{"formula": "hexagonal WSeTe", "sg": "P63mc, #186", "xc": "vdW-DF-cx", "ΔH_f [eV per atom]": -0.22}
{"formula": "monoclinic CaCH2S3Cl", "sg": "C2/m, #12", "xc": "SevenNet-0 (machine-learned potential)", "remark": "doubtful: it relaxed to a cell whose proportions differ from the given one's by over 8%", "ΔH_f [eV per atom]": -0.68}
{"formula": "trigonal BAlN2", "sg": "P3m1, #156", "xc": "B3LYP", "calculated band-gap energy [eV]": 5.90}
{"formula": "monoclinic Sr2Pd2In", "sg": "C2/c, #15", "case": "+0.8% strain applied along the [001] axis", "xc": "DFT (r2SCAN)", "a-axis length [angstrom]": 10.43, "unit-cell parameter b [angstrom]": 6.035, "c-axis lattice parameter [angstrom]": 8.424, "mass density [g/cm³]": 6.487, "average nearest-neighbor distance [angstrom]": 2.940, "min. Sr–1NN distance [angstrom]": 3.204, "experimental value": "Sr2Pd2In (C2/c): a = 10.487, b = 6.035, c = 8.306 Å (Crystal structure determination, on the paper's own axes)"}
{"formula": "orthorhombic GeSiO4", "sg": "Pmn21, #31", "xc": "rigid-ion Morse (force field)", "atomic volume [Å3/atom]": 8.9}
{"formula": "NaCl-type LaSe", "xc": "PET-OMAD-S (machine-learned potential)", "ΔH_f [eV per atom]": -1.88, "experimental value": "formation enthalpy -405 kJ/mol (cubic, 298 K)"}
{"formula": "cubic Ti6IrAg", "sg": "Pm-3, #200", "xc": "DFT-PBEsol", "mass density [g/cm³]": 7.775, "average nearest-neighbor distance [angstrom]": 2.533, "a-axis length [angstrom]": 5.006, "average of the 12 shortest interatomic distances from the Ag site [angstrom]": 2.812}
{"formula": "cubic ZnTe", "sg": "F-43m, #216", "case": "under biaxial strain of +1.5% in the (001) plane", "xc": "DFT-PBE", "mass density [g/cm³]": 5.353, "average nearest-neighbor distance [angstrom]": 2.690, "min. Te–1NN distance [angstrom]": 2.690, "longest Te–neighbour distance in the first coordination sphere [angstrom]": 2.690, "strain perpendicular to the (001) plane [%]": -1.609, "experimental value": "unstrained ZnTe (cubic, F-43m): density 5.51 g/cm³ (298 K)"}